Task: estimate the r2SCAN+rVV10 result for NaPaO3 in R-3c, No. 167.
Answer: K_0 113 GPa

Q: What does r²SCAN give for ordered ZnHf0.5Ti0.5N2 in Pc, No. 7?
A: The ε_∞ (r2SCAN) is 8.73.

Task: estimate the r²SCAN result for V4CP3 in P63/mmc, No. 194.
Answer: cell volume per atom 12 Å³ per atom

Measurements on HfGeTe (P4/nmm) find a volume of 21.22 Å³/atom (diffraction).
Q: What does r2SCAN+D4 give for HfGeTe in P4/nmm, No. 129?
A: The cell volume per atom is 23 Å³ per atom.

Task: estimate the r2SCAN+DMFT at 600 K with a fixed double counting, paramagnetic, with an assumed rate for phonons result for TiFe3 in Fm-3m, No. 225 (double counting: fixed, bands: r2scan, kelvin: 600).
Answer: ρ_DMFT(600 K) 101 uOhm cm and DMFT thermopower in the paramagnetic state at 600 K 2 μV/K

Q: What does r²SCAN give for Sc2TcRu in Fm-3m, No. 225?
A: The cell volume per atom is 17 Å³ per atom.

Task: estimate the r2SCAN+rVV10 result for K2ThCl6 in Cmcm, No. 63 (NSP calculation).
Answer: ΔH_f -2.5 eV atom⁻¹

Task: estimate the r²SCAN result for WTc4Si3 in I4/mcm, No. 140.
Answer: ΔH_f -0.4 eV atom⁻¹

Task: estimate the r2SCAN, for the best-conducting or the mean polarisation result for La3AlO5 in P4/mmm, No. 123.
Answer: lowest plasmon excitation energy (polarization-averaged or polarized along the best-conducting direction) 2.22 eV

Q: What does G0W0@r2SCAN give for CsMg6Al5Te14 in P1, No. 1 (start: r²SCAN)?
A: The smallest direct quasiparticle gap from G0W0 on top of r2SCAN is 3.72 eV and the minimum direct gap minus fundamental gap from G0W0 on top of r2SCAN is 0.03 eV.

Task: estimate the Boltzmann equation in PET-OMat, on a structure that the potential relaxed and DFT didn't result for Ba3Sr2Co2N4 in Pccn, No. 56 (temperature: 300).
Answer: mean LTC at 300 K (phonon Boltzmann equation, machine-learned force field) 1.19 W/mK, lattice contribution to the thermal conductivity at 300 K, maximum over all directions (Boltzmann transport, machine-learnt potential) 1.30 W/mK, phonon thermal conductivity κ_ph in the direction where it is lowest, from the Boltzmann equation with an ML potential at 300 K 1.12 W/mK, max-to-min anisotropy ratio of the phonon thermal conductivity at 300 K from BTE calculations with a machine-learned force field 1.15, isotropic average of κ_l at 300 K in the absence of isotopic disorder (MLFF-based Boltzmann transport calculation) 1.19 W/mK and mode-averaged relative phonon linewidth ⟨Γ/ω⟩ (MLFF + BTE, 300 K) 4.64 %

Task: estimate the r²SCAN result for AgZn2Al in Pmm2.
Answer: K_0 97 GPa

Q: What does r²SCAN give for YCo2Si2 in P4/nmm, No. 129?
A: The ΔH_f is -0.7 eV atom⁻¹.

Q: What does r²SCAN give for the (021) ordered Sn0.3Ge0.5Si0.2O2 surface in P2, No. 3?
A: The E_surf is 1.4 J/m².

Q: What does HSEsol give for Cu2Hg3Ga2S2Cl6 in C2/c, No. 15?
A: The ΔH_f is -0.8 eV atom⁻¹.

Q: What does GGA-PBEsol give for Ni2TiTe2 in P-3m1, No. 164?
A: The net spin moment is 0.0 μ_B/atom.